Formula, Symmetry, System, Functional, Remark, Highest Γ-point phonon frequency [cm^-1], observed
tetragonal TlNa2AgO2, "I4mm, no. 107", -, GGA-PBE, without LO-TO splitting, 495, -
rock-salt LaAs, "Fm-3m, no. 225", -, r²SCAN, without LO-TO splitting, 121, -
hcp Y, P63/mmc, -, r²SCAN, without LO-TO splitting, 159, -
rock-salt TaC, -, P = 5 GPa, PET-OMAD-S (machine-learned potential), without LO-TO splitting, 580, -
rock-salt NaCl, "Fm-3m, no. 225", -, PBE+D3(BJ), without LO-TO splitting, 178, "NaCl (Fm-3m): highest zone-centre phonon 164 cm⁻¹ (film, far-infrared transmission)"
MgSiNSb, P3m1, -1% uniaxial strain along [0001], RPBE, without LO-TO splitting, 840, -
BaTiO3, Amm2, -, GGA-PBEsol, without LO-TO splitting, 520, highest zone-centre phonon 532 cm⁻¹ (Raman scattering)
trigonal Ga2BAsSb2, "P3m1, no. 156", -, PET-MAD-S 1.6 (machine-learned potential), without LO-TO splitting, 592, -